Simulation summary

- Fe₄NiCo₃ (No. 229): PBEsol+DMFT calculated energy band gap 0.00 eV
- strontium orthogermanate (No. 11): hybrid DFT (HSE06) calculated energy band gap 5.40 eV
- TaZrHfN₃ (No. 15): DFT (PBEsol) calculated energy band gap 0.00 eV
- AgYSeTe (No. 166): rMS-RPBEl calculated energy band gap 1.73 eV
- CuAu-type copper indium sulfide, +1% biaxial strain in the (001) plane, other dimensions held: r2SCAN+D3(BJ) calculated energy band gap 0.30 eV; vs measured: unstrained CuInS2 (chalcopyrite): band gap 1.5 eV (direct, rounded value)
- AuMgRbTe₂ (No. 67): GW (G₀W₀@PBE) calculated energy band gap 2.94 eV
- PdLi₂F₃Br (No. 38): AM05 calculated energy band gap 0.00 eV
- Ta2Mo (C2/m): rSCAN calculated energy band gap 0.00 eV
- Ta₂Nb₅ (No. 166): hybrid DFT (HSE06) calculated energy band gap 0.00 eV
- ordered Mg₀.₄Zn₀.₆O (No. 166): vdW-DF2 calculated energy band gap 2.35 eV; vs measured: Mg0.4Zn0.6O (alloy, wurtzite, P63mc): optical gap 4.35 eV (film, 298 K, approximate, excitonic absorption edge, barrier layers, optical transmittance)
- AlGaMgO₄ (No. 160): evGW@r2SCAN calculated energy band gap 6.07 eV
- CaZr2TeO8 (Cmmm), +3% biaxial strain in the (001) plane, other dimensions held: DFT (r2SCAN) calculated energy band gap 2.37 eV
- SiGe (Imm2), -2.4% biaxial strain in the (001) plane: GW (G₀W₀@r2SCAN) calculated energy band gap 0.50 eV; vs measured: Si0.5Ge0.5 (alloy, amorphous): optical gap 1.45 eV (film, hydrogenated a-Si,Ge:H, about 50 at.% Ge, glow discharge, Tauc plot)
- Al₃CuRh₂ (No. 123): DFT (PBEsol) calculated energy band gap 0.00 eV
- AlLi₂ (No. 63): hybrid DFT (HSE06) calculated energy band gap 0.00 eV
- Nb₂CrCN₂ (No. 71), +3% biaxial strain in the (010) plane, other dimensions held: hybrid DFT (HSE06) calculated energy band gap 0.00 eV
- NiPtGeSi (No. 25), at 2.5 GPa: DFT (LDA) calculated energy band gap 0.00 eV
- Sr₂CN₂BrI (No. 8): LAK calculated energy band gap 4.42 eV
- arsenic (No. 12): HSE06+D3(BJ) calculated energy band gap 0.00 eV; vs measured: As (grey amorphous): band gap 1.2 eV (300 K)
- FrRb2TaO4 (I-42m): hybrid DFT (HSE06) calculated energy band gap 4.73 eV
- c-boron nitride: DFT (r2SCAN) calculated energy band gap 4.98 eV; vs measured: band gap 6.36 eV (zinc blende, 8 K, luminescence excitation spectroscopy)
- RbNaCdSe2 (I-4m2): hybrid DFT (HSE06) calculated energy band gap 2.05 eV
- PbZnP₂ (No. 122): hybrid DFT (HSE06) calculated energy band gap 0.56 eV
- AuCuLu₂ (No. 225), on the lattice of Y2CuAu: hybrid DFT (HSE06) calculated energy band gap 0.00 eV
- barium hexafluorostannate (No. 225), -0.8% biaxial strain in the (001) plane: DD-r2SCANH+SOC (remark: doubtful: the k-points may have missed a band edge, or a crossing of bands) calculated energy band gap 12.72 eV
- Cd2HgTe3 (Imm2): SCAN+rVV10 calculated energy band gap 0.31 eV
- SnAl₂Se (No. 122), +1% biaxial strain in the (110) plane: DFT (r2SCAN) calculated energy band gap 1.24 eV
- Na2Li2CaP2 (R-3m), -0.8% uniaxial strain along [1-100]: RS-DDH calculated energy band gap 2.05 eV
- infinite-layer SrCuO2 (P4/mmm): HSEsol calculated energy band gap 0.00 eV; vs measured: SrCuO2 (Cmcm): band gap 1.42 eV (single crystal, 300 K, polarized absorption)
- ordered GeS₀.₂₅Se₀.₂₅Te₀.₅ (No. 160), -1.5% biaxial strain in the (0001) plane: HSE12s calculated energy band gap 0.26 eV
- MoNbHf (No. 74): hybrid DFT (HSE06) calculated energy band gap 0.00 eV
- AlIn₅Sb₆ (No. 115): TASK calculated energy band gap 0.65 eV